Simulation summary

At the LDA level, HgZn5Se6 (space group Pm) shows a theoretical smallest direct gap of 0.566 eV.
According to PBE0@PBE, InTe (space group C2/m) (remark: doubtful: the step to a band edge, which was taken from another method's bands, may not hold here) has a theoretical smallest direct gap of 1.149 eV. In experiments on InTe (tetragonal TlSe-type, I4/mcm), the band gap is 0.4 eV (77 K, scanning tunnelling spectroscopy).
At the LDA+U level, Cu2CdSnO4 (space group C2/m) (+1.5% biaxial strain in the (001) plane) shows a theoretical smallest direct gap of 0.509 eV.
According to MS2, YNbO₄ (space group P4̄m2) has a theoretical smallest direct gap of 2.441 eV. When YNbO4 (monoclinic fergusonite, C2/c) is measured, the band gap is 4.56 eV (powder, 300 K, diffuse reflectance).
According to HSEsol, cubic BaZrO₃ (+0.75% shear deformation between [001] and [110]) has a theoretical smallest direct gap of 4.832 eV. As measured, unstrained BaZrO3 (cubic perovskite, Pm-3m) has a smallest direct gap of 5.3 eV (Γ-Γ).
At the PBE+U level, Na₈Ti₃SnO₁₂ (space group C2) shows a theoretical smallest direct gap of 3.322 eV.
According to vdW-DF-cx, Hf₃N₂O₃ (space group Cmcm) has a theoretical smallest direct gap of 3.385 eV.
At the LDA level, SrPbF4 (space group P4/nmm) (on the lattice of BaPbF4) shows a theoretical smallest direct gap of 4.141 eV.
According to HSE06@PBE, GaBNP (space group P6̄m2) has a theoretical smallest direct gap of 0.838 eV.
According to HSE06, MgGeN₂ (space group R3̄m) has a theoretical smallest direct gap of 4.245 eV. Measurements on MgGeN2 (Pna21) find a band gap of 4.28 eV (film, optical transmittance).
At the GW (G₀W₀@PBE) level, TiZrO₄ (space group I4̄m2) (at the lattice parameters of HfZrO₄) shows a theoretical smallest direct gap of 3.679 eV. Experimentally, unstrained TiZrO4 (alloy, Pbcn) has a band gap of 3.65 eV (diffuse reflectance at room temperature).
At the PBE level, BAlP₂ (space group P4̄m2) (+3% shear deformation between [110] and [001]) shows a theoretical smallest direct gap of 0.728 eV.